DFT results

Task: estimate the SevenNet-l3i5 (machine-learned potential) result for Ag2Sr (space group Imma, No. 74) (biaxially strained by +3% in the (001) plane).
Answer: volume 27 Å³/atom
When unstrained Ag2Sr (Imma) is measured, the volume is 25.57 Å³/atom (diffraction).

Task: estimate the PET-OMAD-S (machine-learned potential) result for Ga2MgAs2 (space group Cmmm, No. 65).
Answer: formation energy 0.1 eV/atom

Task: estimate the DFT (PBEsol) result for CePtSn (space group Pnma).
Answer: largest spin moment on one atom 0.261 μB
In the lab, CePtSn (Pnma) shows an ordered moment of 0.84 μB (single crystal, for Ce, 2 K, neutron diffraction).

Task: estimate the rev-vdW-DF2 result for Al2Cd2O5 (space group P-3m1, No. 164) (pressurized to 4 GPa).
Answer: volume 11 Å³/atom